{"formula": "MgPbO3", "sg": "R3c, No. 161", "case": "(11-20) surface, 10.8 Å slab", "xc": "PBEsol", "surface energy per unit area [J/m²]": 1.22}
{"formula": "KAg2PS4", "sg": "I222, No. 23", "xc": "HSE06@PBE", "calculated E_gap [eV]": 2.32, "lab value": "KAg2PS4 (I-42m): band gap = 2.92 eV (powder, optical absorption edge)"}
{"formula": "Cd2HgS2Te", "sg": "P3m1", "xc": "PBEsol", "arithmetic mean of the Voigt and Reuss shear moduli [GPa]": 14.55, "Young's modulus (Voigt–Reuss–Hill average) [GPa]": 39.91, "elastic constant C11 [GPa]": 75.95, "elastic constant C12 [GPa]": 41.58, "elastic constant C13 [GPa]": 36.57, "elastic constant C33 [GPa]": 84.45}
{"formula": "TiPdSi2", "sg": "Pmn21, No. 31", "case": "(100) surface, 3.9 Å slab", "xc": "PBE", "near-Fermi-level density of states (DOS, window half-width ≈ 0.2 eV) [states/eV per atom]": 0.609}
{"formula": "TiSn3S4Se4", "sg": "Cm, No. 8", "case": "substitutional fluorine impurity at the sulfur site (FS) (site 2 of 3), 1 out of 8", "xc": "r2SCAN", "lattice parameter a [angstrom]": 12.56, "unit-cell parameter b [angstrom]": 7.620, "c-axis length [angstrom]": 7.430, "doped-site bond distance d_avg, averaged over the 3 nearest neighbours [angstrom]": 2.446, "relative change in mean atomic volume [%]": -0.280}
{"formula": "NbWSi4", "case": "slab cut parallel to the (010) plane, ~12 Å thick ({001} of the parent tetragonal lattice), outermost Si replaced by As", "xc": "PBE", "near-Fermi-level density of states (DOS, window half-width ≈ 0.2 eV) [states/eV per atom]": 0.393}
{"formula": "InAlSn2O6", "sg": "R3, No. 146", "case": "neutral indium self-interstitial (In_{i}), supercell size: 40 atoms, reference: pure elements", "xc": "WC", "remark": "doubtful: it includes the strain energy of another functional's geometry", "E_f [eV]": 3.04}
{"formula": "GaAl2Sb3", "sg": "P3m1, No. 156", "case": "(11-20) surface, 6.6 Å slab", "xc": "PET-OMAD-S (machine-learned potential)", "surface energy per unit area [J/m²]": 0.59}
{"formula": "Ti2PtNiSi2", "sg": "Pmn21, No. 31", "case": "neutral vacant silicon site (VSi) (next to 3 Ni, 1 Pt and 5 Ti), supercell size: 24 atoms, reference: pure elements", "xc": "PET-OMAD-S (machine-learned potential)", "E_f [eV]": 3.53}
{"formula": "C15 ScAl2", "sg": "Fd-3m", "case": "Hf substituting for Sc, 6.25% Hf", "xc": "r2SCAN", "lattice parameter a [angstrom]": 7.547, "doped-site bond distance d_avg, averaged over the 16 nearest neighbours [angstrom]": 3.145, "relative change in mean atomic volume [%]": -0.398}
{"formula": "Ti", "case": "slab cut parallel to the (0001) plane, slab thickness of about 9 Å", "xc": "PBE", "near-Fermi-level density of states (DOS, window half-width ≈ 0.2 eV) [states/eV per atom]": 1.736}
{"formula": "SbNbSe4", "sg": "P2/m, No. 10", "xc": "LDA", "calculated E_gap [eV]": 0.00}
{"formula": "W3S4Se2", "sg": "Cm, No. 8", "case": "freestanding sheet, thickness of 3 layers", "xc": "LDA", "remark": "doubtful", "electron affinity [eV]": 3.74}
{"formula": "Al2InB3Sb5As", "sg": "P1, No. 1", "xc": "r2SCAN", "crystallographic density D_x [g/cm³]": 5.220, "average nearest-neighbor distance [angstrom]": 2.322, "lattice parameter a [angstrom]": 6.941, "unit-cell parameter b [angstrom]": 6.943, "c-axis length [angstrom]": 7.123, "average distance from Sb to its 3 nearest neighbors [angstrom]": 2.442}
{"formula": "SnSb2Te4", "sg": "R-3m", "case": "sheet, 2 layers", "xc": "HSEsol", "IP [eV]": 4.96}
{"formula": "Be3PBi", "sg": "Pmm2, No. 25", "xc": "PBEsol", "near-Fermi-level density of states (DOS, window half-width ≈ 0.4 eV) [states/eV per atom]": 0.172}